DFT results

PBEsol gives RbNiAsF<sub>6</sub> (P3, No. 143) an average volume per atom of 17 Å³/atom.

r2SCAN predicts that HfPtCu<sub>2</sub> (P4/mmm, No. 123) has a ρ of 13.82 g/cm³, an average nearest-neighbour interatomic distance of 2.714 Å, a unit-cell edge length a of 3.838 Å, a unit-cell parameter c of 4.083 Å and a mean distance between the copper site and the 12 closest atoms of 2.773 Å.

PBEsol gives Nb<sub>3</sub>V<sub>2</sub>Cr (P2/m, No. 10) an electronic density of states near the Fermi level (within about 0.4 eV) of 1.396 states/eV per atom.

LDA gives TiTaNi<sub>2</sub>Al<sub>4</sub> (Pmm2, No. 25) (uniaxial [001] strain of -1%) an electronic density of states near the Fermi level (within about 0.2 eV) of 0.740 states/eV per atom.

r2SCAN+rVV10 gives trigonal Se (P3121) (+3% uniaxial strain along [0001], other dimensions held) a calculated energy band gap of 0.8 eV. Experiment gives unstrained Se (hexagonal selenium, P3121) a band gap of 1.8 eV (quoted experimental value).

PBEsol gives BiSAt (P2<sub>1</sub>/m, No. 11) (remark: doubtful: it includes the strain energy of another functional's geometry) a formation energy from the elements of -0.4 eV per atom.

PBEsol gives ordered AgCl<sub>0.75</sub>Br<sub>0.25</sub> (I-42m, No. 121) (ε = +1.5% along [001], all other strain components zero) an E(ε) − E(0) of 0.732 meV per atom and a σ (uniaxial, tension positive) of 0.592 GPa.

r2SCAN+D4 gives Ga2Al2PAs3 (Fmm2) (+0.75% biaxial strain in the (001) plane) an average volume per atom of 22 Å³/atom.